DFT results

- BiAgP2S6 (space group P-1), (01-1) facet: r2SCAN+rVV10 ionization energy 6.06 eV
- Cs4Tl2O (space group R-3m): r2SCAN, from the optical spectrum ω_p,intra 0.70 eV
- Cu2BeSnS4 (space group I-42m): strained cells' levels (r2SCAN, without spin-orbit coupling) hole deformation potential 1.4 eV
- Sr5As3Cl (space group P63/mcm): strained cells' levels (r2SCAN, without spin-orbit coupling) hole deformation potential 1.7 eV
- Pt2Mg (space group Fd-3m), (100) facet: r²SCAN work function Φ 4.53 eV
- AgMg8Li3 (space group C2/m), (010) facet: r²SCAN surface formation energy 0.78 J m-2
- V2HfO6 (space group Pbcn): HSE E_f -2.92 eV/atom
- TiSc2N3 (space group Immm): r²SCAN incompressibility 239 GPa
- Ba2CuGa (space group R3m): LDA net spin moment 0.00 μ_B/atom
- CsCl-type RhGd: r²SCAN largest local moment 7.08 μ_B, net magnetization 1.98 T, abs((N_↑ − N_↓)/(N_↑ + N_↓)) at E_F 1 %, magnetic energy difference ΔE = E_other − E_FM (lowest-energy other order) 12 meV per magnetic atom; vs observed: RhGd (phase not stated): saturation moment per atom 3.3 μB (4.2 K)
- GaZnLuO4 (space group R3m): HSE calculated bandgap energy 4.07 eV
- Zr3ON (space group C2/m): r²SCAN E_f -1.90 eV/atom
- Ni2Hf2Si3 (space group Cmcm): r²SCAN incompressibility 180 GPa
- Be3ZnTe4 (space group I-42m), temperature: 300, mass of: Zn, mass: 9.0: Boltzmann equation in r2SCAN, with Zn's mass set to 9 Tr(κ_ph)/3 at T = 300 K from the phonon Boltzmann equation at the r2SCAN level, with one atomic species assigned a different mass 40.43 W m-1 K-1, lattice thermal conductivity along the most conductive direction at 300 K (BTE, r2SCAN, atomic mass of one element changed) 41.48 W m-1 K-1, lattice thermal conductivity along the least conductive direction at 300 K (BTE, r2SCAN, one element's atomic mass modified) 38.32 W m-1 K-1, κ_lat anisotropy ratio (max/min) at 300 K from the r2SCAN phonon BTE with mass substitution on a single element 1.08, mean phonon thermal conductivity of the isotopically pure crystal at 300 K from the Boltzmann transport equation in r2SCAN, with the mass of one element altered 56.90 W m-1 K-1, mean relative phonon linewidth at 300 K (BTE, r2SCAN, one element's mass changed) 0.38 %
- CaSr3O4 (space group Pm-3m): r2SCANh cell volume per atom 16.3 Å³/atom
- NbFe3Ni12 (space group P4/mmm), (101) surface: r²SCAN surface formation energy 2.72 J m-2
- Ho5S7 (space group C2/m): r²SCAN density 6.48 g/cc, ΔE vs. competing phases 5 meV per atom, density of states at the Fermi energy 0.11 per eV per atom
- InAlSb2 (space group P-4m2): r²SCAN EPC constant λ at a p-type doping level of 0.05 holes/atom (r2SCAN) 0.239, r2SCAN logarithmically averaged phonon energy ħω_log at a doping of 0.05 holes per atom 12.1 meV, superconducting critical temperature T_c at a hole doping of 0.05 per atom (anisotropic theory, r2SCAN) 0.0 K, r2SCAN T_c for p-type doping of 0.05 holes per atom 0.0 K
- Hf4BN3 (space group R-3m), spin-orbit: if heavy: the Boltzmann equation for a metal (on r2SCAN's electron-phonon coupling, with PBEsol's spin-orbit correction) ρ_ph(300 K) 29.51 μΩ cm, electrical resistivity due to phonon scattering at 300 K in the direction of highest conductivity (r²SCAN plus any spin-orbit coupling correction) 28.80 μΩ cm, resistivity anisotropy ρ_max/ρ_min (r2SCAN, with any spin-orbit correction) 1.08, conduction-electron mean free path at 300 K calculated with r2SCAN plus any correction for spin-orbit interaction 5.5 nm, electron transport relaxation time τ_tr at 300 K (Drude model, r2SCAN, incl. any SOC correction) 6.2 fs, r2SCAN square-wire resistivity ρ (w = 8 nm, T = 300 K, any SOC correction included) 46.2 μΩ cm
- rock-salt ScSe (space group Fm-3m): r²SCAN r2SCAN square-wire resistivity ρ (w = 8 nm, T = 300 K, any SOC correction included) 62.6 μΩ cm, electron transport relaxation time τ_tr at 300 K (Drude model, r2SCAN, incl. any SOC correction) 2.4 fs, Ziman resistivity ρ_e-ph at T = 77 K (r²SCAN plus SOC correction, if any) 11.58 μΩ cm, ω_p (r2SCAN + SOC correction, if any) 6.01 eV, temperature coefficient of the phonon-limited resistivity at 300 K (r2SCAN, with any spin-orbit correction) 0.345 % per K, maximum-to-minimum directional resistivity ratio 1.00
- MoSeS (space group P-3m1): PBEsol, with HSE06's band energies relative contribution of acoustic phonons to the resistivity for conduction electrons, to the nearest 5 per cent 15 %, electron momentum relaxation time 32 fs, best-axis electron mobility from a full-matrix-element calculation 100 cm²/(V s), magnitude of the Seebeck coefficient at an electron concentration of 10¹⁸ cm⁻³ in that model 590 μV/K, DOS effective mass m*_d of electrons with HSE06 band energies 3.38 m_e, electron mobility μ_e parallel to the basal plane 100 cm²/(V s)
- PtHoGe (space group Pnma): isotropic Eliashberg theory in r2SCAN superconducting T_c within the isotropic approximation to Eliashberg theory 1.0 K
- Ti4InN3 (space group P63/mmc): r2SCAN with the coupling to phonons r2SCAN electronic specific heat coefficient γ, including any spin-orbit correction 4.74 mJ/(mol K²)
- CoMgSiO4 olivine: r2SCAN+U density 3.97 g/cc, ΔE vs. competing phases 13 meV per atom
- Bi3SiS6 (space group Cmc21): HSE calculated bandgap energy 0.00 eV
- Mn5Ga (space group Cmmm), (111) surface: r²SCAN surface formation energy 1.66 J m-2
- high-pressure clinoenstatite (MgSiO3): r²SCAN cell volume per atom 10.1 Å³/atom; vs observed: MgSiO3 (Pbca): volume 10.41 Å³/atom (diffraction)
- MgIn2O4 (space group Imma), (103) surface: r2SCAN+rVV10 surface formation energy 1.61 J m-2
- PrSbTe (space group P4/nmm): r²SCAN spectral width of the hyperbolic region 0.45 eV, chroma in the L*a*b* color space 14, lightness in CIE L*a*b* colour space 61, a* value 5, b* -13, lowest plasma energy E_p over electric-field directions 0.98 eV
- Co7Gd2B3 (space group P6/mmm): r²SCAN (remark: the magnetic order is undecided) net spin moment 0.12 μ_B/atom; vs observed: saturation moment per atom 0.817 μB
- Sc4Se3S2 (space group C2/m): phonons alone in r2SCAN, at 300 K electron λ_mfp (300 K, r2SCAN) 4.6 nm
- V4Ga2N (space group I41/amd): r²SCAN largest local moment 0.91 μ_B, net magnetization 0.32 T, abs((N_↑ − N_↓)/(N_↑ + N_↓)) at E_F 15 %, magnetic energy difference ΔE = E_other − E_FM (lowest-energy other order) -22 meV per magnetic atom